lithium manganese(III) oxide [I4₁/a, No. 88] by r2SCAN => formation energy per atom -2.16 eV per atom [measured: LiMnO2 (Pmmn): formation enthalpy -839.4 kJ/mol (powder, 300 K)]
Cs2CdIBr3 [Cc] by HSE06 => calculated minimum direct band gap 4.48 eV
KPbNbTcO6 [P4/nmm] by r2SCAN+rVV10 => formation energy per atom -2.20 eV per atom
Tl₂Ag₂SiS₄ [C2/c, No. 15] by r2SCAN+rVV10 => lowest zone-center optical phonon frequency 23 cm-1, frequency of the highest optical mode at q = 0 neglecting LO–TO splitting 516 cm-1
La₃Y₃ScPd₃ [P6₃mc, No. 186] by PBE => mass density 6.19 g/cc, formation energy with respect to competing phases 35 meV atom⁻¹, cohesive energy E_c 4.57 eV per atom, DOS at the Fermi level 1.67 per eV per atom
ordered Cs₂.₅K₀.₅OF [P1, No. 1] by r2SCAN => volume 30.1 Å3/atom
Cs₂NaEuCl₆ [Fm3̄m, No. 225] by PBE => volume 33.3 Å3/atom
Ti₂NbRu [P4/nmm, No. 129] by PBEsol => net spin moment 0.00 μB/atom
HfMnNi2Be2 [Cmmm] by r2SCAN => max. atomic moment 3.03 μB, J_s 0.50 T, unsigned degree of spin polarisation at E_F 21 %, energy gain of the FM state over the most stable alternative spin configuration 30 meV per magnetic atom
Li₄VBr₆F [I4̄m2, No. 119] by r2SCAN+rVV10 => volume 25.0 Å3/atom
rock-salt scandium bismuthide [Fm3̄m, No. 225] by the RPA on formation and cohesion (on PBE's orbitals) => RPA-calculated E_form -0.79 eV per atom, atomisation energy per atom within the random phase approximation (RPA) 3.88 eV per atom
iron tetrafluoride [P2₁2₁2, No. 18] by r2SCAN+U => energy gain of the FM state over the most stable alternative spin configuration -4 meV per magnetic atom
Cd₃MnTe₄ [Pmm2, No. 25] by r2SCAN+rVV10 => mass density 5.57 g/cc, formation energy with respect to competing phases 6 meV atom⁻¹, cohesive energy E_c 2.70 eV per atom
LiTl2InF6 [Fm-3m] by r2SCAN+rVV10 => mass density 7.43 g/cc, formation energy with respect to competing phases -15 meV atom⁻¹, cohesive energy E_c 4.02 eV per atom
lead chloride [P6₃mc, No. 186] by r2SCAN+rVV10 => volume 28.0 Å3/atom [measured: PbCl2 (Pnma): volume 25.91 Å³/atom (diffraction)]
FeOCl-type titanium nitride iodide by HSE06+D3 => formation energy per atom -1.30 eV per atom
NaBaN [P1̄, No. 2] by r2SCAN+rVV10 => volume 33.2 Å3/atom
B1 rubidium chloride by r2SCAN+rVV10 => formation energy per atom -2.28 eV per atom [measured: formation enthalpy -430.5 kJ/mol (298 K, thermochemical table)]
Ba2BiTaO6 [C2/m] by HSE06 => calculated E_g 3.53 eV [measured: Ba2BiTaO6 (R-3): band gap 3.2 eV (film, 40 nm, optical absorption)]
potassium chromate [P3̄m1, No. 164] by r2SCAN => volume 17.4 Å3/atom [measured: K2CrO4 (Pnma): volume 16.84 Å³/atom (diffraction)]
PbHgF₈ [C2/m, No. 12] by HSE06 => calculated E_g 3.82 eV
diarsenic tetraiodide [P1̄, No. 2] by r2SCAN+D4 => net spin moment 0.00 μB/atom
K₂SiAs₂ [Ibam, No. 72] by r2SCAN+rVV10 => formation energy per atom -0.58 eV per atom
GdGa₂ [P6/mmm, No. 191] by r2SCAN => volume 21.3 Å3/atom [measured: volume 21.30 Å³/atom (diffraction)]